DFT results

aluminum metaborate (C2) by PBE -> mean atomic volume 19.6 Å³/atom
AlCoSb2Se6 (Pmc2_1) by r²SCAN+rVV10 -> mean atomic volume 22.8 Å³/atom
lanthanum nickel copper hydride LaNi4CuH6 (P3m1) by r2SCAN -> largest site-resolved magnetic moment 0.57 μB, saturation magnetization 0.00 T, abs(P(E_F)) 0.0 %, energy change from FM to the most stable non-FM ordering -14 meV per magnetic atom
W3Ni3SiP2 (P-62m) by r2SCAN -> bulk modulus 272 GPa
barium mercury cadmium oxide Ba2HgCdO4 (P4/mmm) by r2SCAN -> ΔE_f -1.81 eV per atom
Ca2K4As2Te (I4/mmm) by r²SCAN+rVV10 -> calculated VBM–CBM gap 1.74 eV
MoDyO4Cl (C2/m) by r2SCAN -> volumetric mass density 4.93 g/cm^3, energy above the convex hull of competing phases -30 meV atom⁻¹
bismuth rhodium selenide BiRhSe (P2_13) by r2SCAN -> mean atomic volume 21.2 Å³/atom
rhombohedral yttrium oxyfluoride (R-3m) by PBE -> ΔE_f -3.87 eV per atom [measured: formation enthalpy = -1235 kJ/mol (powder, 298 K, oxide melt drop solution calorimetry)]
Mn-Ru-Pd compound Mn4RuPd3 (I4/mmm) by r2SCAN -> net spin moment 0.00 μ_B/atom
Nb3Sb2Te5 (I-43m) by r²SCAN+rVV10 -> net spin moment 0.00 μ_B/atom
CONBr (Cmc21) by HSE06+D3 -> calculated direct band gap 4.29 eV, volumetric mass density 2.62 g/cm^3